{"formula": "R-niobia", "sg": "C2/m, no. 12", "xc": "HSE06", "computed minimum direct energy gap [eV]": 4.44, "observed": "Nb2O5 (orthorhombic T-phase, Pbam): band gap 3.42 eV (powder, UV-vis spectroscopy)"}
{"formula": "Pb3Sb2Te2S4", "sg": "R-3m, no. 166", "xc": "HSE06", "computed minimum direct energy gap [eV]": 0.61}
{"formula": "VI2Br", "sg": "C2/m", "xc": "HSE06", "computed minimum direct energy gap [eV]": 1.47}
{"formula": "Rb3V5O14", "sg": "P31m, no. 157", "xc": "r2SCANh", "computed minimum direct energy gap [eV]": 3.32, "density ρ [g cm⁻³]": 3.52, "formation energy ΔEcp relative to the most competing phases [meV atom⁻¹]": -13}
{"formula": "FeAl3", "sg": "P42/mnm", "xc": "HSE06", "computed minimum direct energy gap [eV]": 1.34}
{"formula": "Ta3O6N", "sg": "Cm, no. 8", "xc": "HSE06", "computed minimum direct energy gap [eV]": 3.75, "computed electronic band gap Eg with SOC included [eV]": 3.35}
{"formula": "MnWO4 (manganese(II) tungstate)", "sg": "P2/c, no. 13", "xc": "HSE06", "computed minimum direct energy gap [eV]": 3.18, "computed electronic band gap Eg with SOC included [eV]": 3.06}
{"formula": "α-SrSiO3", "sg": "C2/c", "xc": "HSE06", "computed minimum direct energy gap [eV]": 6.47, "computed electronic band gap Eg with SOC included [eV]": 6.40, "density ρ [g cm⁻³]": 3.63, "formation energy ΔEcp relative to the most competing phases [meV atom⁻¹]": -67, "observed": "density 3.65 g/cm³ (monoclinic)"}
{"formula": "CuMg2GaS4", "sg": "I-42m, no. 121", "xc": "HSE06", "computed minimum direct energy gap [eV]": 2.97}
{"formula": "Li5TaO5", "sg": "C2/m, no. 12", "xc": "HSE06", "computed minimum direct energy gap [eV]": 5.52, "computed electronic band gap Eg with SOC included [eV]": 5.36}
{"formula": "KSb2Se4", "sg": "P-1", "xc": "HSE06", "computed minimum direct energy gap [eV]": 1.99, "computed electronic band gap Eg with SOC included [eV]": 1.62}
{"formula": "KCd2Zn2P3", "sg": "R-3m", "xc": "HSE06", "computed minimum direct energy gap [eV]": 1.08, "computed electronic band gap Eg with SOC included [eV]": 1.06}
{"formula": "La3VO6", "sg": "Cmc2_1, no. 36", "xc": "r2SCAN+U+rVV10", "computed minimum direct energy gap [eV]": 1.32}
{"formula": "Ta3SI4Cl3", "sg": "P3m1, no. 156", "xc": "HSE06+D3", "computed minimum direct energy gap [eV]": 1.70, "computed electronic band gap Eg with SOC included [eV]": 1.65, "density ρ [g cm⁻³]": 6.94, "formation energy ΔEcp relative to the most competing phases [meV atom⁻¹]": 5}
{"formula": "monoclinic Sr2MnMoO6", "xc": "HSE06", "computed minimum direct energy gap [eV]": 1.90}
{"formula": "TlBC4N4 (thallium tetracyanoborate)", "sg": "I4_1/a, no. 88", "xc": "HSE06", "computed minimum direct energy gap [eV]": 5.96, "computed electronic band gap Eg with SOC included [eV]": 5.71}
{"formula": "BaHfN2", "sg": "P4/nmm", "xc": "HSE06", "computed minimum direct energy gap [eV]": 2.27, "computed electronic band gap Eg with SOC included [eV]": 2.16, "observed": "smallest direct gap 2.18 eV (298 K, diffuse reflectance), band gap 2.17 eV (polycrystal, optical absorption edge)"}
{"formula": "InAlSb2", "sg": "P-4m2, no. 115", "xc": "HSE06+D3", "computed minimum direct energy gap [eV]": 1.54, "computed electronic band gap Eg with SOC included [eV]": 1.14, "density ρ [g cm⁻³]": 5.22, "formation energy ΔEcp relative to the most competing phases [meV atom⁻¹]": 9}
{"formula": "Sc2GeTe4", "sg": "C2/m, no. 12", "xc": "HSE06", "computed minimum direct energy gap [eV]": 1.27, "computed electronic band gap Eg with SOC included [eV]": 0.64, "density ρ [g cm⁻³]": 5.34, "formation energy ΔEcp relative to the most competing phases [meV atom⁻¹]": 45}
{"formula": "VSb3C8N8H20F24", "sg": "P1, no. 1", "xc": "HSE06", "computed minimum direct energy gap [eV]": 4.55}
{"formula": "SrO2 (strontium dioxide)", "sg": "I4/mmm, no. 139", "xc": "HSE06", "computed minimum direct energy gap [eV]": 4.68}
{"formula": "BaCu2S2", "sg": "Pnma, no. 62", "xc": "r2SCAN+rVV10", "computed minimum direct energy gap [eV]": 1.30, "observed": "band gap 2.3 eV (α)"}
{"formula": "CdAlSbTe", "sg": "Pmn2_1, no. 31", "xc": "HSE06", "computed minimum direct energy gap [eV]": 1.75, "computed electronic band gap Eg with SOC included [eV]": 1.53}
{"formula": "NaH8BC4O4", "sg": "C2/c, no. 15", "xc": "HSE06", "computed minimum direct energy gap [eV]": 6.17}